{"compound": "Mo15O48WY16", "space_group": "#2", "method": "r2SCAN+U", "G [GPa]": 71, "tensile modulus [GPa]": 188}
{"compound": "B3CNb3", "space_group": "#63", "method": "DFT-r2SCAN", "G [GPa]": 201, "tensile modulus [GPa]": 490}
{"compound": "B24GeRu15", "space_group": "#156", "method": "DFT-r2SCAN", "G [GPa]": 156, "tensile modulus [GPa]": 400}
{"compound": "NbNiSi", "space_group": "#62", "method": "r2SCAN+rVV10", "G [GPa]": 106, "tensile modulus [GPa]": 276}
{"compound": "ordered Ga0.5Al0.5N", "space_group": "#33", "method": "DFT-r2SCAN", "G [GPa]": 123, "tensile modulus [GPa]": 307}
{"compound": "In3Te2Se", "space_group": "I4/mmm", "method": "r2SCAN+rVV10", "G [GPa]": 16, "tensile modulus [GPa]": 44}
{"compound": "Li4Mg", "space_group": "#166", "method": "r2SCAN+rVV10", "G [GPa]": 9, "tensile modulus [GPa]": 23, "measured": "Li4Mg (alloy, Im-3m): shear modulus 6.6 GPa (298 K, Hill average of elastic constants measured by nanoindentation), Young's modulus 17.8 GPa (298 K, Hill average of elastic constants measured by nanoindentation)"}
{"compound": "BiCuGeY2", "space_group": "#194", "method": "DFT-r2SCAN", "G [GPa]": 48, "tensile modulus [GPa]": 120}
{"compound": "GaNb3Si", "space_group": "#26", "method": "DFT-r2SCAN", "G [GPa]": 118, "tensile modulus [GPa]": 293}
{"compound": "La4SbTe7", "space_group": "#115", "method": "DFT-r2SCAN", "G [GPa]": 29, "tensile modulus [GPa]": 75}
{"compound": "InPd2Tb2", "space_group": "#127", "method": "DFT-r2SCAN", "G [GPa]": 35, "tensile modulus [GPa]": 93}
{"compound": "AlGeZr2", "space_group": "#11", "method": "DFT-r2SCAN", "G [GPa]": 75, "tensile modulus [GPa]": 188}
{"compound": "B36HfSc17", "space_group": "#166", "method": "DFT-r2SCAN", "G [GPa]": 207, "tensile modulus [GPa]": 462}
{"compound": "TmCuS2", "space_group": "Pnma", "method": "r2SCAN+rVV10", "G [GPa]": 37, "tensile modulus [GPa]": 96}
{"compound": "Hg2Mo2TeO9", "space_group": "P21/c", "method": "r2SCAN+rVV10", "G [GPa]": 24, "tensile modulus [GPa]": 62}
{"compound": "HfN4Zr2", "space_group": "#62", "method": "DFT-r2SCAN", "G [GPa]": 122, "tensile modulus [GPa]": 309}
{"compound": "ScCo", "space_group": "Pm-3m", "method": "DFT-r2SCAN", "G [GPa]": 66, "tensile modulus [GPa]": 163}
{"compound": "ordered Cd0.125Zn0.875Se", "space_group": "#216", "method": "DFT-r2SCAN", "G [GPa]": 27, "tensile modulus [GPa]": 71}
{"compound": "AgCuCdSiTe4", "space_group": "I-4", "method": "r2SCAN+rVV10", "G [GPa]": 19, "tensile modulus [GPa]": 50}
{"compound": "holmium(III) selenide (Ho2Se3)", "space_group": "#70", "method": "r2SCAN+rVV10", "G [GPa]": 31, "tensile modulus [GPa]": 77}
{"compound": "Na3GdI3Br3", "space_group": "R3", "method": "r2SCAN+rVV10", "G [GPa]": 9, "tensile modulus [GPa]": 21}
{"compound": "manganese antimonate (MnSb2O6)", "space_group": "#162", "method": "r2SCAN+U", "G [GPa]": 60, "tensile modulus [GPa]": 156}
{"compound": "C49 hafnium disilicide", "space_group": "#63", "method": "r2SCAN+rVV10", "G [GPa]": 105, "tensile modulus [GPa]": 251}
{"compound": "Al2InN3", "space_group": "#186", "method": "r2SCAN+rVV10", "G [GPa]": 92, "tensile modulus [GPa]": 236}